Calculated properties

With HSE06, we obtain for rock salt CaTe [Fm3̄m] a calculated band gap of 2.34 eV. Measurements on CaTe (Fm-3m) find an optical gap of 4.1 eV.

With DD-r²SCANH, we obtain for Ag₂CdCl₆Pb [R3] a calculated band gap of 5.24 eV.

With HSE06+D3(BJ), we obtain for As₂BiPS₆ [Pm] a calculated band gap of 1.31 eV.

Calculations on CsCl-type RuSi [Pm3̄m] with GW (G0W0 from PBEsol) yield a calculated band gap of 0.00 eV. Experimentally, RuSi (P213) has a band gap of 0.26 eV (electrical transport).